Simulation summary

With r2SCAN, we obtain for tetragonal Ra2AgO3 (radium silver oxide) in P42/mmc a formation energy of -1.86 eV/atom. With r2SCAN, we obtain for orthorhombic Ca2Pd4GeAs in Pmn21 a volume of 18.5 Å³/atom. Calculations on Eu2H2Se in P-3m1 with PBE yield a calculated band gap of 0.00 eV. With r2SCAN+rVV10, we obtain for monoclinic KSi2N3 in C2/c a density of 3.14 g/cm³, an energy above competing phases of 12 meV/atom and a cohesive energy of 5.34 eV/atom. Calculations on Na2CoH5 in P4/mmm (start: HSE06) with GW (G0W0@HSE06) yield a calculated band gap of 3.77 eV. With r2SCAN, we obtain for tetragonal Pd6PbTe2 (palladium lead telluride) in I4mm a bulk modulus of 102 GPa. With r2SCAN, we obtain for rhombohedral NaCu4As2 (sodium copper arsenide) in R-3m a density of 6.26 g/cm³, an energy above competing phases of 2 meV/atom, a cohesive energy of 3.39 eV/atom and a states at Fermi level of 0.28 per eV per atom. Calculations on Ca4VO5 in R-3m with r2SCAN+U yield a calculated band gap of 2.08 eV. With r2SCAN+rVV10, we obtain for orthorhombic K2PdTe2 (potassium palladium telluride) in Immm a calculated least direct gap of 1.33 eV. With r2SCAN, we obtain for rhombohedral Mg-Pb compound MgPb5 in R-3 a formation energy of 0.02 eV/atom. Calculations on Rb2TiN2 in Ibam with r2SCAN+rVV10 yield a density of 4.05 g/cm³, an energy above competing phases of 37 meV/atom and a cohesive energy of 4.08 eV/atom. With r2SCAN, we obtain for trigonal MnPdTe2 (manganese palladium telluride) in P-3m1 a largest atomic moment of 4.12 μB, a magnetisation of 0.48 T, a size of the spin polarisation at Fermi level of 14 % and a lead of parallel spins over the best other order of 33 meV per magnetic atom. Calculations on RbCr3S5 in C2/m with r2SCAN yield a volume of 19.6 Å³/atom. With r2SCAN, we obtain for orthorhombic chromium(III) sulfide in Pnma a calculated least direct gap of 0.89 eV. As measured, Cr2S3 (R-3) has a band gap of 0.98 eV (powder, UV-Vis absorption). With HSE06, we obtain for La2OSeF2 in R-3m a volume of 18.4 Å³/atom. Calculations on NbRu3Sn2 in P-3m1 with PBE yield a largest atomic moment of 0.17 μB, a magnetisation of 0.06 T, a size of the spin polarisation at Fermi level of 18 % and a lead of parallel spins over the best other order of 1 meV per magnetic atom. With r2SCAN, we obtain for Ti2NbPt in Ama2 a net magnetic moment of 0.00 μB/atom. Calculations on NbBO4 in I41/amd with an optimally tuned hybrid (PBE-based) yield a tuned share of exact exchange at short range of 24.6 % and a spread of the Wannier function that it's tuned on of 1.04 Å². With PBE, we obtain for orthorhombic NbWC2 (niobium tungsten carbide) in Pnma a formation energy of -0.14 eV/atom. With HSE06+D3, we obtain for rhombohedral VTcF6 (vanadium technetium fluoride) in R-3 a formation energy of -2.65 eV/atom. With r2SCAN+rVV10, we obtain for KBOS in Cmc21 a net magnetic moment of 0.00 μB/atom. Calculations on tetragonal Fe3Ni4As4 (iron nickel arsenide) in I-42m with r2SCAN yield a net magnetic moment of 1.09 μB/atom. Calculations on rhombohedral TlYO3 (thallium yttrium oxide) in R-3 with r2SCAN yield a density of 7.83 g/cm³, an energy above competing phases of 52 meV/atom and a cohesive energy of 5.22 eV/atom. With HSE06, we obtain for cubic CsAgCl2 (cesium silver chloride) in Pa-3 a calculated least direct gap of 4.86 eV.